Formula  Space group  Case  Functional  Remark  Result  observed
sanmartinite (WZnO4)  -  uniaxial strain ∥ [100]: +0.75%  DFT (PBEsol)  -  lattice constant a 4.706 Å; length of lattice vector b 5.701 Å; unit-cell edge length c 4.917 Å; crystal density 7.885 g/cm3; mean NN distance 1.881 Å; minimum distance from Zn to its nearest neighbors 2.039 Å  WZnO4 (wolframite, P2/c): a = 4.68, b = 5.712, c = 4.933 Å (powder x-ray diffraction, on the paper's own axes); unstrained WZnO4 (sanmartinite, P2/c): density = 7.872 g/cm³ (X-ray density)
Hf3Ru3As2P  P-6  -  DFT (PBEsol)  -  lattice constant a 6.455 Å; unit-cell edge length c 3.864 Å; crystal density 12.14 g/cm3; mean NN distance 2.532 Å; minimum distance from Hf to its nearest neighbors 2.689 Å; longest Hf–neighbour distance in the first coordination sphere 3.450 Å  -
HfZrGe2O8  C2/m  -  DFT (PBE)  -  lattice constant a 9.410 Å; length of lattice vector b 6.163 Å; unit-cell edge length c 4.705 Å; crystal density 6.610 g/cm3; mean NN distance 1.961 Å; angle β between the conventional lattice vectors a and c 91.23 °  -
WNbSSe3  No. 156  biaxially strained by +3% in the (0001) plane  PBE+D3(BJ)  -  lattice constant a 3.418 Å; unit-cell edge length c 12.33 Å; crystal density 7.263 g/cm3; mean NN distance 2.540 Å; minimum distance from S to its nearest neighbors 2.473 Å; longest S–neighbour distance in the first coordination sphere 2.473 Å  -
Fe2Mo2NbSc  No. 44  uniaxial strain ∥ [010]: -1%  DFT (PBEsol)  -  lattice constant a 5.042 Å; length of lattice vector b 5.106 Å; unit-cell edge length c 6.907 Å; crystal density 8.244 g/cm3; mean NN distance 2.614 Å; minimum distance from Nb to its nearest neighbors 2.877 Å  -
PbSnSe2  No. 166  biaxially strained by -3.6% in the (10-10) plane  DFT (PBEsol)  -  lattice constant a 4.337 Å; unit-cell edge length c 20.14 Å; crystal density 7.634 g/cm3; mean NN distance 2.949 Å; minimum distance from Sn to its nearest neighbors 2.932 Å; longest Sn–neighbour distance in the first coordination sphere 2.976 Å  -
ordered Hf0.75Ti0.25S1.25Se0.75  No. 156  -  rVV10  -  lattice constant a 3.667 Å; unit-cell edge length c 23.81 Å; crystal density 5.872 g/cm3; mean NN distance 2.573 Å  -
Bi2Eu5P2  No. 64  -  PBE+U  -  lattice constant a 16.46 Å; length of lattice vector b 8.341 Å; unit-cell edge length c 8.397 Å  -
MoHfN2  No. 187  uniaxial strain ∥ [1-100]: -3%  DFT (PBE)  -  lattice constant a 2.899 Å; unit-cell edge length c 5.854 Å; crystal density 11.56 g/cm3; mean NN distance 2.182 Å; minimum distance from N to its nearest neighbors 2.145 Å; longest N–neighbour distance in the first coordination sphere 2.321 Å  -
MnCu3  Cmmm  -0.75% uniaxial strain along [010]  DFT (PBEsol)  not the ground state  lattice constant a 5.184 Å; length of lattice vector b 7.098 Å; unit-cell edge length c 2.591 Å; crystal density 8.554 g/cm3; mean NN distance 2.551 Å; minimum distance from Cu to its nearest neighbors 2.551 Å  -
NbCo2Fe3O8  No. 5  -  PBE+U  -  lattice constant a 10.69 Å; length of lattice vector b 6.050 Å; unit-cell edge length c 6.148 Å; angle β between the conventional lattice vectors a and c 124.8 °  -
ordered In0.5Ga0.5As0.5P0.5  No. 8  biaxially strained by -3% in the (010) plane  DFT (PBEsol)  -  lattice constant a 13.15 Å; length of lattice vector b 4.168 Å; unit-cell edge length c 6.848 Å; crystal density 5.217 g/cm3; mean NN distance 2.400 Å; minimum distance from Ga to its nearest neighbors 2.316 Å  -